First-principles data

NpGaCsBr₆ (#149) | r²SCAN+U | total magnetic moment per atom 0.33 Bohr magnetons per atom
WVSr₂O₆ (#225) | r²SCAN+U | total magnetic moment per atom 0.00 Bohr magnetons per atom
VTaLi₂S₄ (#187) | DFT-r2SCAN | total magnetic moment per atom 0.00 Bohr magnetons per atom
Sn₂PuNaTe₄ (#10) | r²SCAN+rVV10 | total magnetic moment per atom 0.00 Bohr magnetons per atom
CrMo2Se2S4 (R3m) | r²SCAN+rVV10 | total magnetic moment per atom 0.00 Bohr magnetons per atom
VPO₄ (#9) | r²SCAN+U | total magnetic moment per atom 0.33 Bohr magnetons per atom
Cr₅RbTe₈ (#12) | r²SCAN+rVV10 | total magnetic moment per atom 1.07 Bohr magnetons per atom
MgZn2-type Fe₂Sc | DFT-r2SCAN | total magnetic moment per atom 1.14 Bohr magnetons per atom; vs experimental value: net moment 0.967 μB/atom (at 4.2 K, by magnetometry)
Pd₂MnO₆ (#162) | r²SCAN+rVV10 | total magnetic moment per atom 0.33 Bohr magnetons per atom
FeLa₄Ca (#11) | DFT-r2SCAN | total magnetic moment per atom 0.00 Bohr magnetons per atom
PtFe₂Ba₄O₁₀ (#64) | r²SCAN+U | total magnetic moment per atom 0.47 Bohr magnetons per atom
V₄AsPN₂ (#187) | DFT-r2SCAN | total magnetic moment per atom 0.00 Bohr magnetons per atom
HfTiMoCo (P4mm) | DFT-r2SCAN | total magnetic moment per atom 0.00 Bohr magnetons per atom
Sn₂Ga₂Ti₅ (#14) | DFT-r2SCAN | total magnetic moment per atom 0.20 Bohr magnetons per atom
Cu₃Te₂O₆Cl₂ (#12) | r²SCAN+U+rVV10 | total magnetic moment per atom 0.00 Bohr magnetons per atom
Ag₃Na₂F₈ (#2) | DFT-r2SCAN | total magnetic moment per atom 0.00 Bohr magnetons per atom
Sn₂MnF₆ (#15) | r²SCAN+U | total magnetic moment per atom 0.56 Bohr magnetons per atom
Cu₂Ca₃O₄F₂ (#139) | DFT-r2SCAN | total magnetic moment per atom 0.00 Bohr magnetons per atom
MnSe₂O₈ (#12) | r²SCAN+rVV10 | total magnetic moment per atom 0.00 Bohr magnetons per atom
double perovskite IrCuLa₂O₆ (#14) | DFT-r2SCAN | total magnetic moment per atom 0.20 Bohr magnetons per atom
phosphosiderite (FePO₄·2H₂O) | r²SCAN+U | total magnetic moment per atom 0.00 Bohr magnetons per atom
TaRuSr₂O₆ (#225) | DFT-r2SCAN | total magnetic moment per atom 0.10 Bohr magnetons per atom
MnCrLaC₂ (#119) | DFT-r2SCAN | total magnetic moment per atom 0.24 Bohr magnetons per atom
PuSc₂Tl₃S₆ (#12) | DFT-r2SCAN | total magnetic moment per atom 0.00 Bohr magnetons per atom
Rb2NaYbF6 (R-3) | DFT-r2SCAN | total magnetic moment per atom 0.00 Bohr magnetons per atom
Ga₂Y₂Sr (#127) | DFT-r2SCAN | total magnetic moment per atom 0.00 Bohr magnetons per atom
Co₈MgY₃ (#160) | DFT-r2SCAN | total magnetic moment per atom 0.82 Bohr magnetons per atom
RuCrY₂O₇ (#74) | r²SCAN+U | total magnetic moment per atom 0.00 Bohr magnetons per atom
Cu₂BiF₈ (#23) | r²SCAN+U | total magnetic moment per atom 0.10 Bohr magnetons per atom
Co₂MgSc₆ (#71) | DFT-r2SCAN | total magnetic moment per atom 0.00 Bohr magnetons per atom
W₄O₂₄P₅ (#9) | r²SCAN+U | total magnetic moment per atom 0.03 Bohr magnetons per atom
MgCeRbTe₃ (#63) | r²SCAN+rVV10 | total magnetic moment per atom 0.00 Bohr magnetons per atom